Computed values

| Crystal | Symmetry | System | measured | Functional | Volume [Å³ per atom] |
|---|---|---|---|---|---|
| TiMo4 | R-3m | - | - | r2SCAN | 15.6 |
| MgCdSi2P4 | I-42m | - | - | r2SCAN | 20.9 |
| CaPtGa | Pnma | - | volume = 20.14 Å³/atom (diffraction) | r2SCAN | 19.8 |
| MoCrP2 | Pmn21 | - | - | r2SCAN | 14.1 |
| hexagonal Ni2Si | - | - | volume = 10.22 Å³/atom (diffraction) | r2SCAN | 10.7 |
| RhAs2 | P21/c | - | - | r2SCAN | 17.5 |
| Lu3Os2Ga9 | Immm | - | - | r2SCAN | 17.1 |
| Ba3MgSb2O9 | P63/mmc | - | volume = 14.21 Å³/atom (diffraction) | r2SCAN | 14.3 |
| Ge3Te4 | R-3m | - | - | r²SCAN+D4 | 27.4 |
| LiCuIn2Te4 | I-4 | - | - | r²SCAN+rVV10 | 31.2 |
| Sc10Ga3Sb3 | P-62m | - | - | r2SCAN | 21.9 |
| PrCo2Ge2 | I4/mmm | - | - | r2SCAN | 16.9 |
| BaMg2O3 | Immm | - | - | r²SCAN+rVV10 | 13.1 |
| MgGa2Te4 | P-3m1 | - | - | HSE06+D3 | 29.1 |
| hcp Zn | P63/mmc | no spin | Zn (P63/mmc): volume = 15.21 Å³/atom (diffraction) | r²SCAN+rVV10 | 14.0 |
| Gd3Pd2Tl3 | P-62m | - | - | r2SCAN | 24.3 |